* Mg1 O3 V1 (Cmcm), uniaxial ε_[001] = -3%, ε⊥ = 0: HISS lowest optical phonon at the zone centre (negative if imaginary) 94.75 cm⁻¹
* Hf1 O2 (Pmn21), strained +3.38% in shear between [100] and [010]: DFT-HSE06 calculated band gap 5.46 eV [observed: unstrained Hf1 O2 (P21/c): band gap = 5.9 eV]
* Bi1 F1 Te1 (P63mc): AM05 calculated smallest direct gap 1.423 eV
* Br5 Ca1 Cl1 Li2 Mg1 (P1): r2SCAN+D3(BJ) mean electronic relative permittivity 3.120, long-wavelength refractive index (mean over directions) 1.766
* Ge4 S1 Se4 Sn1 (R3m): DFT-HSE06 energy of formation -0.21 eV per atom
* Hg1 Zr5 (P4/mmm): TPSS energy of formation -0.09 eV per atom
* Fe1 Ni4 Pd1 (F-43m): PBEsol+DMFT largest lasting moment of a d shell in the paramagnet 2.758 μB, largest instantaneous moment of a d shell 2.909 μB
* Ni5InP (P4/mmm): AM05 density of states within about 0.2 eV of the Fermi level 0.227 states/eV per atom
* Ge2 Mg1 O6 Zn1 (C2/c): r2SCAN+D3(BJ) mean electron mass 0.33 electron masses
* HfTaNbIr (F-43m): optB88-vdW density of states within about 0.2 eV of the Fermi level 0.851 states/eV per atom, mean Fermi velocity 3.370 10⁵ m/s
* Ca2 Ir1 Zn6 (P-3m1): SOGGA (remark: doubtful) density of states within about 0.2 eV of the Fermi level 0.328 states/eV per atom
* HgZn4S2Te3 (R3m): r2SCAN+rVV10 (remark: doubtful: it includes the strain energy of another functional's geometry) energy of formation -0.54 eV per atom
* Li2ZnI4 (Cmmm): HISS+SOC calculated smallest direct gap 3.066 eV
* Na2 O6 Se1 Si1 (R3): G0W0+BSE binding energy of the lowest direct exciton 1.592 eV, energy of the lowest bright exciton 5.302 eV, refractive index at 589 nm with excitons 1.800
* Pt4S2Se5Te (P3m1): optB88-vdW density of states within about 0.4 eV of the Fermi level 0.271 states/eV per atom
* RhPtZnSn (Pmmm): PET-MAD-S 1.6 (machine-learned potential) volume 15.5 Å³ per atom
* N6 Nb1 Ti1 Zr4 (P3m1): DFT-PBEsol energy of formation -1.79 eV per atom
* Ga1 O1 P1 S1 Se2 (P1): r2SCAN+D3(BJ) (remark: doubtful) mean electron mass 0.90 electron masses
* Al2SSe2 (I41md): PET-OMat-S (machine-learned potential) (remark: without LO-TO splitting) top optical phonon 482 cm⁻¹
* B2PSb (R3m), +1.5% biaxial strain in the (0001) plane: PET-OMat-S (machine-learned potential) volume 15.4 Å³ per atom
* Bi2 Ca1 O6 Sn1 (R3): MACE-MPA-0 (machine-learned potential) volume 15.3 Å³ per atom
* delafossite CuGaO2 (R-3m), (10-10) in-plane biaxial strain of +1%, no out-of-plane cell relaxation: DFT-HSE06 calculated smallest direct gap 3.628 eV, energy relative to the unstrained cell 3.176 meV/atom, mean in-plane stress, positive in tension 4.514 GPa [observed: unstrained CuGaO2 (Pna21): band gap = 1.47 eV (powder, diffuse reflectance absorption edge)]
* Ta4Zr2C3 (P31m), on the lattice of Ta4Nb2C3: r2SCAN+SOC density of states within about 0.2 eV of the Fermi level 0.633 states/eV per atom
* B1 Mg3 N3 (P4/mmm): DFT-r2SCAN volume 10.7 Å³ per atom [observed: B1 Mg3 N3 (P63/mmc): volume = 12.46 Å³/atom (diffraction)]
* Hf2PdTe6 (R-3): DFT (LDA) (remark: doubtful: the cell and its end members may not have kept one structure) energy of mixing from PdTe2 and HfTe2 in the P-3m1 structure 104.7 meV/atom
* Cu1 Li1 S2 Se2 Sn1 Zn1 (P1): mBJ mean electron mass 0.27 electron masses
* Y2SnN2 (I4/mmm): DFT-PBEsol (remark: doubtful) Drude plasma energy (along c) 1.700 eV, resistivity times mean free path, ρλ (mean over directions) 24.03 10⁻¹⁶ Ω m²
* La1 Pt1 Si1 (I41md): DFT-HSE06 calculated band gap 0.00 eV [observed: band gap = 0 eV (tI12, a metal, no gap)]
* As1 In2 N1 (P-4m2), ε_biax = -0.8% in the (001) plane: DFT-HSE06 density of states within about 0.2 eV of the Fermi level 0.101 states/eV per atom
* Ge3 O8 Si1 (P-4), ε_biax = -1.2% in the (001) plane: DFT-HSE06 calculated smallest direct gap 6.202 eV, energy relative to the unstrained cell 0.579 meV/atom, mean in-plane stress, positive in tension -0.481 GPa
* alpha-Sn, strained +2.25% in shear between [110] and [001]: TPSS density of states within about 0.2 eV of the Fermi level 0.075 states/eV per atom, energy relative to the unstrained cell 1.299 meV/atom, shear stress 0.549 GPa
* Ag5 Al1 F8 (C2/m): DFT-PBEsol energy of formation -1.61 eV per atom